compound	space group	system	method	remark	result	experiment
Cd3ZnSSe3	Cm	+3% biaxial strain in the (001) plane	GLLB-SC	-	hole mass (harmonic mean over directions) 0.344 m_e	-
stishovite (silica)	P42/mnm	-	GW (G0W0@PBE)	-	theoretical band gap 8.6 eV	optical gap 8.75 eV (single crystal, 290 K, optical absorption threshold)
hexagonal Mn2BiCl	P-6m2	-	DFT (PBE)	-	theoretical band gap 0.3 eV	-
half-Heusler VFeSb	-	-	DFT-LDA	-	bulk modulus 205 GPa	-
GeSSe	-	2D form	DFT (PBE)	-	ionization potential 5.8 eV	-
orthorhombic Ag3Sb	Pmm2	+2% [001] uniaxial strain, lateral dimensions fixed	DFT-LDA	-	theoretical band gap 0.0 eV	unstrained Ag3Sb (phase not stated): band gap 0 eV (metallic, no gap)
Mn2NCl	P3m1	-	AM05	-	formation energy -0.5 eV per atom	-
monoclinic In2Ga3AlN6	Cm	under biaxial strain of -1.5% in the (100) plane	DFT (PBEsol)	-	longest distance from In to its first shell of neighbours 2.172 Å; strain normal to the (100) plane 0.755 %	-
trigonal Ti2WCN2	P3m1	-	DFT (PBEsol)	-	density of states within about 0.2 eV of the Fermi level 0.448 states/eV per atom	-
cubic MgIn3	Pm-3m	-	DFT (PBE)	-	density of states within about 0.2 eV of the Fermi level 0.405 states/eV per atom; mean Fermi velocity 12.41 10⁵ m/s	-
trigonal ordered WS0.5Se1.5	P3m1	-1% strain applied along the [1-100] axis	DFT-LDA	-	theoretical band gap 0.8 eV	-
monoclinic Ga2NAs	Cm	under biaxial strain of +0.5% in the (001) plane	DFT-LDA	-	density of states within about 0.4 eV of the Fermi level 0.071 states/eV per atom	-
monoclinic Na2CuF4	P21/c	+1% strain applied along the [010] axis	SevenNet-l3i5 (machine-learned potential)	-	energy relative to the unstrained cell 0.165 meV/atom; uniaxial stress, positive in tension 0.416 GPa	-
trigonal ScInAl2N4	P3m1	under biaxial strain of -2.25% in the (11-20) plane	GW (G0W0@PBE)	-	theoretical band gap 2.7 eV	-
cubic tetramanganese nitride (Mn4N)	Pm-3m	-	r2SCAN meta-GGA	doubtful: it includes the strain energy of another functional's geometry	formation energy 0.1 eV per atom	formation enthalpy -30.3 kcal/mol (298 K)
lonsdaleite silicon	-	under biaxial strain of +2.4% in the (0001) plane	spline MEAM (force field)	-	lowest optical phonon at the zone centre (negative if imaginary) 163.9 cm⁻¹	-
trigonal CuZnS2	P3m1	-	DFT (PBE)	-	theoretical band gap 0.0 eV	-
tetragonal Sr2ZrNbO6	P4/mmm	-	DFT (PBE)	-	elastic constant C33 325.5 GPa; elastic constant C44 62.18 GPa	-
hexagonal Ti2PBr	P-6m2	under biaxial strain of +1% in the (0001) plane	DFT (PBE)	-	lattice constant a 3.382 Å; lattice constant c 7.008 Å; density 4.944 g/cm³; mean distance to the nearest neighbour 2.551 Å; shortest distance from P to its first shell of neighbours 2.472 Å; longest distance from P to its first shell of neighbours 2.472 Å	-
monoclinic BST50 (BaSrTi2O6)	Cm	under biaxial strain of +3% in the (001) plane	r2SCAN meta-GGA	without LO-TO splitting	highest zone-center phonon frequency 741 cm⁻¹	-
trigonal ordered MoSe0.5Te1.5	P-3m1	ordering with P-3m1 symmetry, 20% of pairs unlike	DFT-LDA	doubtful	hole mass (harmonic mean over directions) 1.930 m_e	-
orthorhombic PtNi5	Pmmm	-3% [001] uniaxial strain, lateral dimensions fixed	MEAM (force field)	-	energy relative to the unstrained cell 11.77 meV/atom; uniaxial stress, positive in tension -11.40 GPa	-
ScAl7N8	Cm	-	DFT (PBEsol)	-	density 3.294 g/cm³; mean distance to the nearest neighbour 1.900 Å; lattice constant a 20.86 Å; lattice constant b 3.157 Å; lattice constant c 5.488 Å; β of the conventional cell 105.1 °	-
monoclinic Mg2InAl3O8	Cm	-	HSE06@PBE	-	theoretical band gap 4.7 eV	-